PET-OMat-S (machine-learned potential) gives Cr6Fe7 (#166) a Hill shear modulus of 92.23 GPa, an isotropic Young's modulus in the Voigt–Reuss–Hill (VRH) scheme of 218.6 GPa, an elastic stiffness coefficient c11 of 258.9 GPa, an elastic stiffness coefficient c12 of 58.30 GPa, an elastic stiffness coefficient c13 of 42.33 GPa and an elastic stiffness coefficient c33 of 240.1 GPa.
MACE-MPA-0 (machine-learned potential) predicts that MnO8Rh2S (#10) has a Hill shear modulus of 60.69 GPa, an isotropic Young's modulus in the Voigt–Reuss–Hill (VRH) scheme of 160.2 GPa, a ν (Hill average) of 0.320, an aggregate compressional wave velocity V_P of 6.379 km s⁻¹, a transverse elastic wave velocity in the polycrystal of 3.282 km s⁻¹ and an elastic Debye temperature θ_D of 502.3 K.
SevenNet-0 (machine-learned potential) predicts that Cl4FK2Ti (#123) has a Hill shear modulus of 9.12 GPa, an isotropic Young's modulus in the Voigt–Reuss–Hill (VRH) scheme of 23.34 GPa, an elastic stiffness coefficient c11 of 27.38 GPa, an elastic stiffness coefficient c12 of 4.49 GPa, an elastic stiffness coefficient c13 of 9.78 GPa and an elastic stiffness coefficient c33 of 75.70 GPa.
MACE-MPA-0 (machine-learned potential) predicts that MgCu3S2Se2 (R3m) has a Hill shear modulus of 16.64 GPa, an isotropic Young's modulus in the Voigt–Reuss–Hill (VRH) scheme of 45.78 GPa, an elastic stiffness coefficient c11 of 84.99 GPa, an elastic stiffness coefficient c12 of 54.47 GPa, an elastic stiffness coefficient c13 of 41.64 GPa and an elastic stiffness coefficient c33 of 107.1 GPa.
WC predicts that wurtzite TeZn (#186) has a Hill shear modulus of 23.91 GPa, an isotropic Young's modulus in the Voigt–Reuss–Hill (VRH) scheme of 62.02 GPa, an elastic stiffness coefficient c11 of 85.16 GPa, an elastic stiffness coefficient c12 of 37.80 GPa and an elastic stiffness coefficient c13 of 27.74 GPa. As measured, TeZn (F-43m) has a shear modulus of 23.4 GPa and a Young's modulus of 61.1 GPa.
MACE-MPA-0 (machine-learned potential) gives Co2MnTl3 (#123) a Hill shear modulus of 19.32 GPa, an isotropic Young's modulus in the Voigt–Reuss–Hill (VRH) scheme of 53.86 GPa, an elastic stiffness coefficient c11 of 100.5 GPa, an elastic stiffness coefficient c12 of 75.77 GPa, an elastic stiffness coefficient c13 of 78.16 GPa and an elastic stiffness coefficient c33 of 95.19 GPa.
DFT-PBEsol gives Ti2CrIr2NiGa2 (P-4m2) a Hill shear modulus of 73.59 GPa, an isotropic Young's modulus in the Voigt–Reuss–Hill (VRH) scheme of 198.0 GPa, an elastic stiffness coefficient c11 of 346.7 GPa, an elastic stiffness coefficient c12 of 100.9 GPa, an elastic stiffness coefficient c13 of 192.3 GPa and an elastic stiffness coefficient c33 of 259.5 GPa.
MACE-MPA-0 (machine-learned potential) gives ScS4 (P4/mcc) a Hill shear modulus of 18.32 GPa, an isotropic Young's modulus in the Voigt–Reuss–Hill (VRH) scheme of 47.86 GPa, an elastic stiffness coefficient c11 of 81.50 GPa, an elastic stiffness coefficient c12 of 53.85 GPa, an elastic stiffness coefficient c13 of 10.33 GPa and an elastic stiffness coefficient c33 of 70.87 GPa.
rev-vdW-DF2 gives rocksalt SeSn (#225) a Hill shear modulus of 30.46 GPa, an isotropic Young's modulus in the Voigt–Reuss–Hill (VRH) scheme of 76.26 GPa, an energy relative to the Pnma phase of -2.37 meV/atom, a ν (Hill average) of 0.252, an aggregate compressional wave velocity V_P of 3.913 km s⁻¹ and a transverse elastic wave velocity in the polycrystal of 2.253 km s⁻¹. Measurements on SeSn (Pnma) find a shear modulus of 9.7 GPa (ultrasonic pulse echo), a Poisson's ratio of 0.37 (ultrasonic pulse echo) and a transverse speed of sound of 1250 m/s (ultrasonic pulse echo). Measurements on SeSn (α, Pnma) find a Young's modulus of 39 GPa and a longitudinal speed of sound of 2717 m/s.
MACE-MPA-0 (machine-learned potential) predicts that PdSiTi (#62) has a Hill shear modulus of 77.99 GPa, an isotropic Young's modulus in the Voigt–Reuss–Hill (VRH) scheme of 201.6 GPa, a ν (Hill average) of 0.292, an aggregate compressional wave velocity V_P of 6.260 km s⁻¹, a transverse elastic wave velocity in the polycrystal of 3.391 km s⁻¹ and an elastic Debye temperature θ_D of 458.0 K.
MACE-MPA-0 (machine-learned potential) predicts that InGa2NAs2 (Imm2) has a Hill shear modulus of 27.92 GPa, an isotropic Young's modulus in the Voigt–Reuss–Hill (VRH) scheme of 74.23 GPa, a ν (Hill average) of 0.329, a H_V (empirical estimate) of 4.216 GPa, an aggregate compressional wave velocity V_P of 4.422 km s⁻¹ and a transverse elastic wave velocity in the polycrystal of 2.230 km s⁻¹.
PET-OMat-S (machine-learned potential) predicts that Cu4Ni3 (#160) has a Hill shear modulus of 69.74 GPa, an isotropic Young's modulus in the Voigt–Reuss–Hill (VRH) scheme of 183.9 GPa, an elastic stiffness coefficient c11 of 292.8 GPa, an elastic stiffness coefficient c12 of 119.5 GPa, an elastic stiffness coefficient c13 of 99.24 GPa and an elastic stiffness coefficient c33 of 301.8 GPa.